Calculated properties

At the PBEsol level, Li₃PO₄ [I4̄2m] shows a frequency of the lowest Γ-point optical mode (negative values denote imaginary frequencies) of 241.5 cm⁻¹, an ε∞ (isotropic average) of 2.590, a n_avg (long-wavelength limit, mean over directions) of 1.609 and a birefringence (ne − no) of 0.006. Experiment gives Li3PO4 (lithiophosphate, Pmn21) a refractive index of 1.567 (at 589 nm, greatest principal value).

At the SCAN+rVV10 level, AuIn2SnBi [P3m1] shows a R(589 nm) of 78.91 %, a 589 nm refractive index of 1.608, a k at 589 nm of 4.868, a 193 nm refractive index of 0.617 and a k at 193 nm of 1.864.

At the WC level, hcp Ni [P6₃/mmc] (-1.5% uniaxial strain along [0001]) shows a net magnetization of 0.62 Bohr magnetons per atom. As measured, unstrained Ni (fcc, Fm-3m) has a saturation moment per atom of 0.606 μB (0 K).

At the PBEsol level, Pb₄Ga₄GeS₁₂ [P4̄2₁c] (+2.4% biaxial strain in the (001) plane) shows an atomic volume of 23.7 A^3/atom. Experimentally, unstrained Pb4Ga4GeS12 (P-421c) has a volume of 23.43 Å³/atom (293 K, diffraction).